compound  space group  theory  remark  result  experimental value
Mg2CuGaTe4  I-42m, #121  PBEsol  -  elastic constant C13 37.12 GPa; elastic constant C33 62.98 GPa; elastic constant C44 19.75 GPa; Poisson's ratio (Hill average) 0.338; longitudinal speed of sound in a polycrystal 3.720 km/s; transverse speed of sound in a polycrystal 1.842 km/s  -
CaZrP2  R-3m  PBEsol  -  elastic constant C13 58.99 GPa; elastic constant C33 142.8 GPa; elastic constant C44 72.33 GPa; Drude plasma energy (mean over directions) 2.748 eV; Drude plasma energy (in the basal plane) 2.913 eV; Drude plasma energy (along c) 2.387 eV  -
CrSi2 (chromium disilicide)  P4/mmm, #123  HSE06  not the ground state  elastic constant C13 88.68 GPa; elastic constant C33 352.3 GPa; elastic constant C44 133.1 GPa; largest spin moment on one atom 2.091 μB; Poisson's ratio (Hill average) 0.212; longitudinal speed of sound in a polycrystal 8.222 km/s  CrSi2 (P6222): Poisson's ratio 0.16 (single crystal)
Ba5Sb2OS  P4/mmm, #123  PBEsol  -  elastic constant C13 21.50 GPa; elastic constant C33 74.86 GPa; elastic constant C44 18.29 GPa; Poisson's ratio (Hill average) 0.260; longitudinal speed of sound in a polycrystal 3.640 km/s; transverse speed of sound in a polycrystal 2.073 km/s  -
Al4PAs3  R3m, #160  PBEsol  -  elastic constant C13 40.09 GPa; elastic constant C33 146.9 GPa; elastic constant C44 36.01 GPa; Poisson's ratio (Hill average) 0.271; Vickers hardness (empirical estimate) 6.181 GPa; longitudinal speed of sound in a polycrystal 6.201 km/s  -
CrAu8  I4/mmm  PBEsol  -  elastic constant C13 157.0 GPa; elastic constant C33 187.2 GPa; elastic constant C44 38.95 GPa; largest spin moment on one atom 3.710 μB; Poisson's ratio (Hill average) 0.425; longitudinal speed of sound in a polycrystal 3.366 km/s  -
PbAl2S4  I422, #97  PBEsol  -  elastic constant C13 23.69 GPa; elastic constant C33 127.9 GPa; elastic constant C44 26.04 GPa; Poisson's ratio (Hill average) 0.265; longitudinal speed of sound in a polycrystal 4.325 km/s; transverse speed of sound in a polycrystal 2.445 km/s  -
AgAlSiS4  I-4, #82  PBEsol  -  elastic constant C13 39.17 GPa; elastic constant C33 62.73 GPa; elastic constant C44 28.20 GPa; Poisson's ratio (Hill average) 0.300; longitudinal speed of sound in a polycrystal 4.619 km/s; transverse speed of sound in a polycrystal 2.471 km/s  -
Na3Sr3P2Sb  P-62m, #189  PBEsol  -  elastic constant C13 20.23 GPa; elastic constant C33 82.24 GPa; elastic constant C44 30.32 GPa; Poisson's ratio (Hill average) 0.197; longitudinal speed of sound in a polycrystal 4.566 km/s; transverse speed of sound in a polycrystal 2.806 km/s  -
In2Al3P5  I-4m2, #119  PBEsol  -  elastic constant C13 61.02 GPa; elastic constant C33 110.6 GPa; elastic constant C44 51.22 GPa; Poisson's ratio (Hill average) 0.286; Vickers hardness (empirical estimate) 5.942 GPa; longitudinal speed of sound in a polycrystal 6.147 km/s  -
RbNaSc2S4  P-6m2, #187  PBEsol  -  elastic constant C13 27.35 GPa; elastic constant C33 99.57 GPa; elastic constant C44 24.54 GPa; Poisson's ratio (Hill average) 0.256; longitudinal speed of sound in a polycrystal 5.501 km/s; transverse speed of sound in a polycrystal 3.149 km/s  -
V2Co3Al  P4/mmm, #123  PBEsol  -  elastic constant C13 165.6 GPa; elastic constant C33 305.3 GPa; elastic constant C44 117.5 GPa; largest spin moment on one atom 1.288 μB; Poisson's ratio (Hill average) 0.310; longitudinal speed of sound in a polycrystal 6.688 km/s  -
GaAlS3  R3c, #161  PBEsol  -  elastic constant C13 56.44 GPa; elastic constant C33 171.0 GPa; elastic constant C44 36.50 GPa; Poisson's ratio (Hill average) 0.304; longitudinal speed of sound in a polycrystal 6.581 km/s; transverse speed of sound in a polycrystal 3.491 km/s  -
Rb2Cs2HgP2  R-3m, #166  PBEsol  -  elastic constant C13 6.17 GPa; elastic constant C33 35.27 GPa; elastic constant C44 5.21 GPa; Poisson's ratio (Hill average) 0.293; longitudinal speed of sound in a polycrystal 2.440 km/s; transverse speed of sound in a polycrystal 1.320 km/s  -
TaV2Ga  P4/mmm  HSE06  -  elastic constant C13 119.9 GPa; elastic constant C33 302.1 GPa; elastic constant C44 81.72 GPa; Poisson's ratio (Hill average) 0.313; longitudinal speed of sound in a polycrystal 5.443 km/s; transverse speed of sound in a polycrystal 2.841 km/s  -
KMg4P3  R-3m, #166  PBEsol  -  elastic constant C13 16.62 GPa; elastic constant C33 61.75 GPa; elastic constant C44 26.85 GPa; Poisson's ratio (Hill average) 0.222; longitudinal speed of sound in a polycrystal 6.231 km/s; transverse speed of sound in a polycrystal 3.724 km/s  -
VGeAs  I4mm  PBEsol  -  elastic constant C13 74.46 GPa; elastic constant C33 247.6 GPa; elastic constant C44 106.8 GPa; Poisson's ratio (Hill average) 0.199; longitudinal speed of sound in a polycrystal 6.070 km/s; transverse speed of sound in a polycrystal 3.720 km/s  -
Sc2N  R-3m, #166  PBEsol  -  elastic constant C13 34.71 GPa; elastic constant C33 194.9 GPa; elastic constant C44 32.55 GPa; Drude plasma energy (mean over directions) 3.614 eV; Drude plasma energy (in the basal plane) 4.196 eV; Drude plasma energy (along c) 1.993 eV  -
Ba2Ag  I4/mmm, #139  rev-vdW-DF2  -  elastic constant C13 8.82 GPa; elastic constant C33 26.85 GPa; elastic constant C44 9.51 GPa; Poisson's ratio (Hill average) 0.250; longitudinal speed of sound in a polycrystal 2.444 km/s; transverse speed of sound in a polycrystal 1.412 km/s  -
In2ZrF6  P-3m1  optB88-vdW  -  elastic constant C13 23.16 GPa; elastic constant C33 42.04 GPa; elastic constant C44 14.65 GPa; Poisson's ratio (Hill average) 0.364; longitudinal speed of sound in a polycrystal 3.071 km/s; transverse speed of sound in a polycrystal 1.421 km/s  -
KScS2  P-3m1, #164  BEEF-vdW  -  elastic constant C13 19.32 GPa; elastic constant C33 100.8 GPa; elastic constant C44 23.13 GPa; Poisson's ratio (Hill average) 0.245; longitudinal speed of sound in a polycrystal 5.760 km/s; transverse speed of sound in a polycrystal 3.348 km/s  -
LiBaOH  P4/nmm, #129  LDA  -  elastic constant C13 22.73 GPa; elastic constant C33 130.0 GPa; elastic constant C44 30.65 GPa; Poisson's ratio (Hill average) 0.246; longitudinal speed of sound in a polycrystal 4.846 km/s; transverse speed of sound in a polycrystal 2.814 km/s  -
Al5P3As2  I-4m2, #119  PBEsol  -  elastic constant C13 61.30 GPa; elastic constant C33 118.9 GPa; elastic constant C44 55.90 GPa; Poisson's ratio (Hill average) 0.273; Vickers hardness (empirical estimate) 6.520 GPa; longitudinal speed of sound in a polycrystal 6.869 km/s  -
V2CuC  R3m  PBEsol  -  elastic constant C13 129.1 GPa; elastic constant C33 283.6 GPa; elastic constant C44 37.78 GPa; Drude plasma energy (mean over directions) 4.018 eV; Drude plasma energy (in the basal plane) 4.092 eV; Drude plasma energy (along c) 3.865 eV  -
Mg2SrO3  P-3m1, #164  LDA  -  elastic constant C13 74.70 GPa; elastic constant C33 299.2 GPa; elastic constant C44 93.54 GPa; Poisson's ratio (Hill average) 0.248; longitudinal speed of sound in a polycrystal 7.388 km/s; transverse speed of sound in a polycrystal 4.276 km/s  -
Bi2STeBr2  P3m1, #156  rVV10  -  elastic constant C13 15.85 GPa; elastic constant C33 30.11 GPa; elastic constant C44 10.55 GPa; Poisson's ratio (Hill average) 0.292  -
Hf2SbS  R3m, #160  PBEsol  -  elastic constant C13 112.1 GPa; elastic constant C33 213.6 GPa; elastic constant C44 89.66 GPa; Drude plasma energy (mean over directions) 4.939 eV; Drude plasma energy (in the basal plane) 4.923 eV; Drude plasma energy (along c) 4.969 eV  -
RhCu2Ga  P4/mmm  PBEsol  -  elastic constant C13 139.4 GPa; elastic constant C33 260.4 GPa; elastic constant C44 99.72 GPa; Drude plasma energy (mean over directions) 4.896 eV; Drude plasma energy (in the basal plane) 5.490 eV; Drude plasma energy (along c) 3.410 eV  -
ScTiAuGa  P4mm, #99  PBEsol  -  elastic constant C13 106.4 GPa; elastic constant C33 170.8 GPa; elastic constant C44 82.76 GPa; Drude plasma energy (mean over directions) 3.911 eV; Drude plasma energy (in the basal plane) 4.222 eV; Drude plasma energy (along c) 3.198 eV  -
Fe3PbSn2  P6/mmm, #191  PBEsol  not the ground state  elastic constant C13 50.46 GPa; elastic constant C33 203.2 GPa; elastic constant C44 53.96 GPa; largest spin moment on one atom 1.976 μB; Poisson's ratio (Hill average) 0.274; longitudinal speed of sound in a polycrystal 4.395 km/s  -
PbSb2SnO6  R3, #146  HSE06  -  elastic constant C13 24.30 GPa; elastic constant C33 52.01 GPa; elastic constant C44 6.96 GPa; Poisson's ratio (Hill average) 0.363; longitudinal speed of sound in a polycrystal 3.469 km/s; transverse speed of sound in a polycrystal 1.608 km/s  -
Mg2CdZnS4  R3m, #160  PBEsol  -  elastic constant C13 51.89 GPa; elastic constant C33 150.4 GPa; elastic constant C44 46.49 GPa; Poisson's ratio (Hill average) 0.275; longitudinal speed of sound in a polycrystal 5.850 km/s; transverse speed of sound in a polycrystal 3.257 km/s  -